Simulation summary

As measured, Mg0.2Zn0.8O (wurtzite, P63mc) has a band gap of 3.58 eV (film, 300 K, UV-Vis transmittance and reflectance). Within GLLB-SC, ordered Mg0.2Zn0.8O (Imm2, orthorhombic) (uniaxial strain ε = -1.2% along [010]) is found to have a computed E_g of 2.86 eV.
Within DFT (PBEsol), ZrRu3C (Pm-3m, cubic) (external pressure of 6 GPa) is found to have an average volume per atom of 13.0 A^3/atom.
TiSnTe4 (P2/m, monoclinic) (external pressure of 4 GPa) was studied in r2SCAN+D3(BJ), where its cell length a equals 6.077 Å, its unit-cell edge length b equals 3.791 Å, its lattice parameter c equals 7.126 Å, its density ρ equals 6.852 g/cm³, its avg. NN distance r_NN equals 2.769 Å and its avg. NN distance at the Sn site (6 neighbors) equals 2.915 Å.
WP2 (C2/m) (+2% biaxial strain in the (100) plane) was studied in PET-OMat-S (machine-learned potential), where its energy difference ΔE with respect to the unstrained lattice equals 12.38 meV atom⁻¹ and its mean biaxial stress (tension positive) equals 6.489 GPa.
copper indium sulfide (C2/m, monoclinic) was studied in PET-MAD-S 1.6 (machine-learned potential), where its lowest zone-center optical phonon frequency (negative if imaginary) equals 21.92 cm^-1.
In the lab, unstrained Cu2FeSnS4 (stannite, I-42m) shows a density of 4.4 g/cm³. CFTS (Fmm2, orthorhombic) (-1.5% biaxial strain parallel to (001)) was studied in DFT (PBE), where its cell length a equals 7.613 Å, its unit-cell edge length b equals 7.620 Å, its lattice parameter c equals 10.94 Å, its density ρ equals 4.501 g/cm³, its avg. NN distance r_NN equals 2.313 Å and its minimum first-shell distance around Fe equals 2.280 Å.
Within DFT (PBE), AgCuSn2 (P3m1, trigonal) (in the AgCuAl2 lattice) is found to have a computed E_g of 0.00 eV.
ordered Sn0.75Si0.25 (P6_3mc, hexagonal) was studied in revPBE (remark: doubtful: it includes the strain energy of another functional's geometry), where its formation energy per atom equals 0.12 eV/atom.